DFT results

Calculations on tetragonal SnHfPb₂O₆ (P4/mmm) (at 20 GPa) with revTPSS (remark: doubtful) yield an average electron effective mass of 0.25 mₑ. With LAK, we obtain for tetragonal lutetium tantalate (P4̄m2) (remark: doubtful) an average electron effective mass of 0.78 mₑ. With rev-vdW-DF2, we obtain for BP (P-6m2) (+2% biaxial strain in the (0001) plane, other dimensions held) an average electron effective mass of 0.35 mₑ. In experiments on unstrained BP (zincblende, F-43m), the electron mass is 0.67 m_e (300 K). With PBE, we obtain for monoclinic HgMg₃S₂Se₂ (Cm) (on the lattice of Cd3HgS2Se2) an average electron effective mass of 0.15 mₑ. Calculations on orthorhombic CdCsClI₂ (Pmmm) (-0.5% biaxial strain in the (010) plane) with PBE (remark: doubtful) yield an average electron effective mass of 0.43 mₑ. Calculations on Al8Se7S (P3m1) with PBE+D3(BJ) yield an average electron effective mass of 0.67 mₑ. With mBJ, we obtain for Li2TaNbO6 (R-3) (-1% biaxial strain in the (0001) plane) an average electron effective mass of 0.80 mₑ. With MS2, we obtain for orthorhombic Zr₂SrBaO₆ (Imm2) (remark: doubtful: the cell may not be fully relaxed) an average electron effective mass of 0.54 mₑ. With PBEsol, we obtain for monoclinic Cu₇LiO₄ (C2/m) (remark: doubtful) an average electron effective mass of 3.39 mₑ. Calculations on hexagonal AlGa₂P₃ (P6₃mc) with PBE+D3(BJ) yield an average electron effective mass of 0.33 mₑ. With GLLB-SC, we obtain for monoclinic Pb₂STe (Pm) an average electron effective mass of 0.83 mₑ. Calculations on monoclinic Hg₃K₂Si₂S₈ (C2) (on the lattice of K2Hg3Ge2S8) with r2SCAN+D3(BJ) yield an average electron effective mass of 0.44 mₑ. With PBEsol, we obtain for Sn2GeSiO8 (Pm) an average electron effective mass of 0.24 mₑ. With PBE, we obtain for trigonal AgLi₅Cl₆ (P3̄m1) an average electron effective mass of 0.75 mₑ. Calculations on orthorhombic GeHf₂O₆ (C222) with PBE yield an average electron effective mass of 0.64 mₑ. With PBEsol, we obtain for orthorhombic Mg₂H₂GeO₅ (Imm2) an average electron effective mass of 0.44 mₑ. With PBEsol, we obtain for defect chalcopyrite Al₂HgTe₄ (at 1 GPa) an average electron effective mass of 0.26 mₑ. With LDA, we obtain for Ba2ZrTiO6 (P4/mmm) (+1% biaxial strain in the (100) plane) an average electron effective mass of 0.67 mₑ. Calculations on rhombohedral AuAsSSe (R3m) (at 3 GPa) with revPBE yield an average electron effective mass of 0.21 mₑ. Calculations on InAlSb2 (R3m) (+1.5% biaxial strain in the (0001) plane, other dimensions held) with SCAN yield an average electron effective mass of 0.03 mₑ. With vdW-DF-C09, we obtain for orthorhombic Sc₂Ga₃Sb₅ (Imm2) (on the lattice of Ga3Al2Sb5) an average electron effective mass of 0.50 mₑ. Calculations on rhombohedral AlGa₆P₃As₄ (R3m) (+1.5% uniaxial strain along [11-20]) with PBEsol yield an average electron effective mass of 0.16 mₑ. Calculations on tetragonal SnPbTl₂F₆ (P4/mmm) with r²SCAN (remark: doubtful) yield an average electron effective mass of 0.53 mₑ. Calculations on tetragonal HfGeZrTiO₈ (I4̄) (+2.4% biaxial strain in the (001) plane, other dimensions held) with r²SCAN yield an average electron effective mass of 2.80 mₑ. With rVV10, we obtain for GeBiSbS4 (R3m) (remark: doubtful: the gap is so narrow that the bands may be inverted) an average electron effective mass of 1.32 mₑ. With GLLB-SC, we obtain for rhombohedral ZnCdSi₂S₆ (R3) (+3.38% shear strain between [11-20] and [1-100]) an average electron effective mass of 0.65 mₑ. Calculations on orthorhombic Zn₃Hg₂S₄Se (Imm2) with mBJ yield an average electron effective mass of 0.21 mₑ. With GLLB-SC, we obtain for monoclinic Ga₂PAs (Cm) (+0.8% uniaxial strain along [001]) an average electron effective mass of 0.17 mₑ. With PBEsol+D3, we obtain for trigonal Be₃Cd₃SSe₅ (P3m1) (-4.5% biaxial strain in the (0001) plane, other dimensions held) an average electron effective mass of 0.15 mₑ. Calculations on rhombohedral SnTiPb₂O₆ (R3m) with PBEsol+U yield an average electron effective mass of 0.39 mₑ. Calculations on double perovskite barium zinc tungstate (-2.4% uniaxial strain along [110]) with GLLB-SC (remark: doubtful) yield an average electron effective mass of 2.04 mₑ. Calculations on wurtzite gallium nitride (P6₃mc) (+1% biaxial strain in the (0001) plane) with PBE yield an average electron effective mass of 0.15 mₑ. In experiments on unstrained GaN (wurtzite, P63mc), the electron mass is 0.23 m_e (infrared spectroscopy).